Simulation summary

With PBE+U, we obtain for KLaTi2O6 in Amm2 (strained +1.2% in shear between [001] and [100]) an effective mass of electrons of 1.07 m0.
Calculations on wurtzite magnesium sulfide in P63mc with HSEsol yield a computed band-gap energy of 4.42 eV.
With HSE06@PBE, we obtain for Ga2AlAs3 in Imm2 (biaxial ε∥ = +0.8%, (001) plane) a computed band-gap energy of 1.49 eV.
With DFT-PBEsol, we obtain for CdZnSi2O6 in R3 (biaxial ε∥ = +4.5%, (0001) plane) a volume of 10.4 Å³/atom.
Calculations on Sr2Cu2SiGe in Pmm2 with DFT-PBEsol yield a near-Fermi-level density of states (DOS, window half-width ≈ 0.2 eV) of 0.584 states/eV per atom.
Calculations on Ti3Ni3Al2 in Pm ([001] axis strained uniaxially by -1%) with DFT-PBEsol yield a near-Fermi-level density of states (DOS, window half-width ≈ 0.2 eV) of 0.881 states/eV per atom, a strain energy per atom of 0.909 meV/atom and a uniaxial stress σ (positive in tension) of -2.216 GPa.
With DFT (LDA), we obtain for gallium nitride (GaN) in P-6m2 (remark: doubtful: it relaxed to a cell whose proportions differ from the given one's by over 8%) a lowest zone-center optical phonon frequency (negative if imaginary) of -224.8 1/cm.
Calculations on MnPtGe in P63/mmc (FM state) with DFT (r2SCAN) (remark: doubtful: it includes the strain energy of another functional's geometry) yield a ΔHf of -0.42 eV per atom.
With r2SCAN+D3(BJ), we obtain for Li2AgCl3 in Immm (biaxial ε∥ = +1.6%, (100) plane) a computed band-gap energy of 3.25 eV.
With PBE+D3(BJ), we obtain for WMoS2Se2 in P-6m2 (biaxial ε∥ = +3%, (0001) plane) a lattice parameter along the a axis of 3.311 Å, a lattice parameter c of 12.29 Å, a density ρ of 7.146 g/cc, a mean nearest-neighbour distance of 2.490 Å, a shortest Mo–neighbor distance in the first coordination shell of 2.439 Å and a longest Mo bond length in the first coordination shell of 2.439 Å.
With HSEsol, we obtain for a 2D sheet of SbTaC2 (remark: doubtful) a conduction band minimum below the vacuum level of 5.01 eV.
With DFT (r2SCAN), we obtain for TiTaC2 in Pmmn (strained +4.5% in shear between [001] and [100]) a lowest zone-center optical phonon frequency (negative if imaginary) of 111.3 1/cm.
With DFT (r2SCAN), we obtain for VMoSi4 in C2/m a mean distance d_avg of the 10 nearest atoms from the Mo site of 2.604 Å.
Experiment gives Cu2CoGeS4 (I-42m) a volume of 18.35 Å³/atom (diffraction). With DFT-PBEsol, we obtain for copper cobalt germanium sulfide (Cu2CoGeS4) in I-42m (remark: not the ground state) a volume of 17.5 Å³/atom.
Calculations on Hf4CoCu in C2/m ([010] axis strained uniaxially by +0.75%) with DFT-PBE yield a volume of 18.3 Å³/atom.
With DFT (r2SCAN), we obtain for Cs2HgTe2 in Pbam (remark: doubtful) a mh* (harmonic average over directions) of 1.959 m0.
With DFT-PBEsol, we obtain for a 2D sheet of ordered Hf0.5Zr0.5Se2 (uniaxial Δa/a0 = +1.5%, with a the shortest lattice vector) a lattice parameter along the a axis of 3.789 Å, a b-axis lattice constant of 6.422 Å, a mean nearest-neighbour distance of 2.661 Å, a thickness excluding van der Waals radii of 3.133 Å, a shortest Hf–neighbor distance in the first coordination shell of 2.652 Å and a longest Hf bond length in the first coordination shell of 2.670 Å.
Calculations on SrHfRu2Ge2 in Pmn21 (+2% uniaxial strain along [010]) with AM05 yield a computed band-gap energy of 0.00 eV.
Experimentally, CuI (F-43m) has a volume of 29.08 Å³/atom (diffraction). Calculations on γ-copper(I) iodide in F-43m with MACE-MPA-0 (machine-learned potential) yield a volume of 28.2 Å³/atom.
With rev-vdW-DF2, we obtain for SnSi3C2Ge2 in P3m1 a near-Fermi-level density of states (DOS, window half-width ≈ 0.2 eV) of 0.201 states/eV per atom.
With DFT-PBEsol, we obtain for CaMg4La in F-43m a computed band-gap energy of 0.00 eV.
In experiments on Al (Fm-3m), the volume is 16.60 Å³/atom (diffraction). With DFT (r2SCAN), we obtain for aluminum (Al) a volume of 15.9 Å³/atom.
With PBE+D3(BJ), we obtain for Sb2STe2 in R3m (-0.5% biaxial strain in the (0001) plane) an ε⊥ (normal to the (0001) plane) of 0.553 %.
Calculations on 2H-AuAlO2 in P63/mmc with MACE-MPA-0 (machine-learned potential) yield a volume of 11.5 Å³/atom.
Calculations on chromium dioxide (CrO2) in Pbcn with PW91 (remark: doubtful: it includes the strain energy of another functional's geometry) yield a ΔE relative to the rutile structure of 33.53 meV/atom.
Calculations on MoReS2Te2 in P3m1 ([0001] axis strained uniaxially by +1.6%) with vdW-DF2 yield a computed band-gap energy of 0.00 eV.
With r2SCAN+rVV10, we obtain for aluminum oxychloride (AlOCl) in Pmmn (+2% axial strain along [100] at fixed cross-section) (remark: without LO-TO splitting) a highest-frequency Γ mode without LO–TO splitting of 815 1/cm.
Calculations on zincblende Sn0.5Ge0.5 with DFT-PBE yield a volume of 30.1 Å³/atom.
Calculations on Cd4AgGaO6 in P2/m with DFT (r2SCAN) (remark: doubtful) yield a near-Fermi-level density of states (DOS, window half-width ≈ 0.4 eV) of 0.092 states/eV per atom.
Calculations on β-zinc pyrovanadate in C2/m (biaxial ε∥ = +3%, (010) plane) with DFT-PBEsol yield a strain energy per atom of 8.502 meV/atom and a mean in-plane stress σ∥ (positive = tensile) of 4.095 GPa.
Calculations on CuIn3 in R-3m with DFT-PBEsol yield a density ρ of 7.863 g/cc, a mean nearest-neighbour distance of 2.799 Å, a lattice parameter along the a axis of 3.407 Å, a lattice parameter c of 25.71 Å and a mean distance d_avg of the 12 nearest atoms from the In site of 3.201 Å.
Calculations on VFe2Al in Fm-3m (-2% biaxial strain in the (110) plane) with WC yield a lowest zone-center optical phonon frequency (negative if imaginary) of 245.1 1/cm.